Calculated properties

Within HSE06@PBE, the Vac_H^{×} defect (site 2 of 2) in a sheet of CaCdH4O4 (20-atom supercell) (remark: doubtful) is found to have a computed max. energy gap near E_F of 2.305 eV.
Within HSE06, the N_O defect (site 1 of 4) in monoclinic Lu2NbO8Ta in P2 (1/16 substitution) (remark: doubtful) is found to have a computed max. energy gap near E_F of 2.321 eV.
The H_i^{×} defect in tetragonal Ba2BrClF2 in P4mm (24-atom supercell) was studied in HSE06@PBE (remark: doubtful), where its computed max. energy gap near E_F equals 2.954 eV.
SnSiO4 in C2221 was studied in PBE0@PBE, where its computed max. energy gap near E_F equals 5.610 eV and its computed energy gap between occupied and unoccupied states equals 5.610 eV.
tetragonal HfO8TiZr2 in I-4 was studied in r²SCAN, where its computed max. energy gap near E_F equals 3.829 eV and its computed energy gap between occupied and unoccupied states equals 3.829 eV.
Within PBE, N substituting for C in 2H-SiC in P63mc (1 in 18) is found to have a computed max. energy gap near E_F of 2.526 eV and a computed energy gap between occupied and unoccupied states of 0.000 eV. Measurements on undoped SiC (2H, P63mc) find a band gap of 3.3 eV (indirect).
Within PBEsol, tetragonal K2O6SbTa in P4/mmm is found to have a computed max. energy gap near E_F of 0.759 eV and a computed energy gap between occupied and unoccupied states of 0.759 eV.
The Vac_O^{×} defect (site 2 of 3) in monoclinic GeO6Si2 in C2 (36-atom supercell) was studied in PBEsol, where its computed max. energy gap near E_F equals 3.977 eV and its computed energy gap between occupied and unoccupied states equals 3.977 eV.
rhombohedral Cd2HfO6Zr in R3 was studied in HSE03, where its computed max. energy gap near E_F equals 3.600 eV and its computed energy gap between occupied and unoccupied states equals 3.600 eV.
Within PBEsol, N substituting for O in BeO in P42/mnm (12.5% N) is found to have a computed max. energy gap near E_F of 5.145 eV and a computed energy gap between occupied and unoccupied states of 0.000 eV. Experiment gives undoped BeO (wurtzite, P63mc) a band gap of 10.6 eV.
Ga substituting for Si in a sheet of SiS2 (1 in 8) was studied in HSEsol, where its computed max. energy gap near E_F equals 3.985 eV, its computed energy gap between occupied and unoccupied states equals 0.243 eV, its total spin magnetic moment of the cell equals 1 Bohr magnetons and its largest local magnetic moment (spin contribution) equals 0.326 Bohr magnetons.
The Bi_Sb^{×} defect in monoclinic BiF2N2Sb in C2/c (24-atom supercell) was studied in LDA, where its computed max. energy gap near E_F equals 1.012 eV and its computed energy gap between occupied and unoccupied states equals 1.012 eV.
Within HSE06, the Se_Cl defect in CsCl-type ClK (1/16 substitution) (remark: doubtful: the cells may be in different spin or electronic states, so their differences needn't come from the stated change) is found to have a computed max. energy gap near E_F of 3.735 eV and a computed energy gap between occupied and unoccupied states of 1.159 eV. Experimentally, undoped ClK (phase not stated) has a band gap of 8.5 eV (approximate, exciton absorption not clearly separated, optical absorption).
Au substituting for Hg in MgHgS2 in P-4m2 (1 in 8) was studied in PBEsol, where its computed max. energy gap near E_F equals 0.713 eV and its computed energy gap between occupied and unoccupied states equals 0.000 eV.
Mg substituting for Al in zinc-blende AlAs in F-43m (1 in 16) was studied in LDA, where its computed max. energy gap near E_F equals 1.418 eV and its computed energy gap between occupied and unoccupied states equals 0.000 eV. When undoped AlAs (F-43m) is measured, the band gap is 2.16 eV (298 K).
monoclinic Ge5N8Si in Pm was studied in PBEsol, where its computed max. energy gap near E_F equals 2.511 eV and its computed energy gap between occupied and unoccupied states equals 2.511 eV.